tetragonal KCuWN2 (P-4m2, No. 115) by PET-OMat-S (machine-learned potential) (remark: without LO-TO splitting) => top zone-centre optical mode 485 1/cm
triclinic ordered Zr0.5Hf0.25Ti0.25O2 (P1, No. 1), -0.5% isotropic strain within the (100) plane by LDA => a-axis lattice constant 5.018 Å, cell parameter along the b axis 5.063 Å, unit cell dimension c 5.156 Å, ρ_calc 6.901 g/cm^3, average nearest-neighbor distance 2.003 Å, shortest Zr–X distance (X in the first shell) 2.031 Å
cubic LaAlO3 (Pm-3m), -2.25% biaxial strain in the (001) plane, other dimensions held by GW (G₀W₀@PBE) => calculated bandgap energy 4.48 eV [observed: unstrained LaAlO3 (perovskite, R-3c): band gap 5.6 eV]
hexagonal VN (P63/mmc, No. 194), -0.5% isotropic strain within the (0001) plane by PBEsol => cell volume per atom 8.3 Å³/atom [observed: unstrained VN (Fm-3m): volume 8.77 Å³/atom (diffraction)]